First-principles data

half-Heusler LiCdP (F-43m) | PBEsol | formation energy: -0.48 eV per atom
K2O2 (Cmce) | r²SCAN | formation energy: -1.19 eV per atom [experimental value: formation enthalpy = -494.1 kJ/mol (298.15 K)]
perovskite KCoF3 (Pm-3m) | LDA | formation energy: -2.32 eV per atom
LuCo3B2 (P6/mmm) | HSE06+D3 | formation energy: -0.37 eV per atom
Ag2CrO4 (Pnma, #62) | revPBE+D3 (remark: D3 may have made this false) | formation energy: -0.99 eV per atom [experimental value: formation enthalpy = -731.5 kJ/mol (298 K, Barin's thermochemical tables)]
Nb2SnC MAX phase (P63/mmc, #194) | r2SCAN+D3 | formation energy: -0.51 eV per atom
C15 ZrFe2 (Fd-3m, #227) | vdW-DF-cx | formation energy: -0.31 eV per atom [experimental value: formation enthalpy = -75 kJ/mol (298.15 K, value recommended from a review of earlier thermodynamic measurements)]
2-MnP4 | r2SCAN+D3 | formation energy: -0.40 eV per atom
tetragonal scheelite BiVO4 (I41/a) | PBE0 | formation energy: -1.97 eV per atom
BaGd2ZnO5 (Pnma, #62) | r2SCAN+D4 | formation energy: -3.14 eV per atom
Sc5Ge3 (P63/mcm) | PBEsol | formation energy: -0.90 eV per atom
ZrGeO4 (I41/a) | B3LYP | formation energy: -2.74 eV per atom
xenotime YbPO4 | LDA | formation energy: -3.10 eV per atom [experimental value: formation enthalpy = -1937 kJ/mol (powder, 298 K, oxide-melt drop solution calorimetry)]
Hf5Sn3 (P63/mcm) | HSE06+D3 | formation energy: -0.58 eV per atom
β-NaFeO2-type LiGaS2 | r²SCAN | formation energy: -1.19 eV per atom
ferroselite (FeSe2) | HSE06+D3 | formation energy: -0.38 eV per atom [experimental value: formation enthalpy = -108.7 kJ/mol (powder, 298.15 K, assessed thermochemical data)]
RhGa3 (P42/mnm, #136) | PBE0 | formation energy: -0.60 eV per atom [experimental value: formation enthalpy = -179 kJ/mol (by direct synthesis calorimetry)]
PbFe12O19 (P63/mmc) | r2SCAN+U | formation energy: -1.66 eV per atom
CsSc(SeO3)2 (Pnma, #62) | LDA | formation energy: -2.02 eV per atom
B1 KF | vdW-DF2 | formation energy: -3.03 eV per atom [experimental value: formation enthalpy = -568.7 kJ/mol (298 K, thermochemical table)]
CuF (F-43m) | optB86b-vdW | formation energy: -0.83 eV per atom
Ta2NiS5 (Cmcm, #63) | r2SCAN+D3 | formation energy: -1.06 eV per atom
K2CuNbS4 (Fddd, #70) | LDA | formation energy: -1.08 eV per atom
ScAu (Pm-3m) | PBEsol | formation energy: -0.83 eV per atom [experimental value: formation enthalpy = -152 kJ/mol]